BaZnSn (P63/mmc): theory against experiment

Volume. Calculations give 31.63 Å³/atom with optB88-vdW, 32.2 Å³/atom with DFT (PBE), 31.7 Å³/atom with r2SCAN meta-GGA, 30.48 Å³/atom with PET-OMAD-S (machine-learned potential), 31.11 Å³/atom with r2SCAN+rVV10, 31.67 Å³/atom with r2SCAN+SOC, 30.44 Å³/atom with DFT (PBEsol) and 32.2 Å³/atom with MACE-MPA-0 (machine-learned potential). In the lab it is 31.37 Å³/atom (diffraction).

Lattice constant c. Calculations give 9.981 Å with r2SCAN meta-GGA. Experiment gives 9.843 Å (diffraction).

Lattice constant a. Calculations give 4.692 Å with r2SCAN meta-GGA. Measurements give 4.699 Å (diffraction).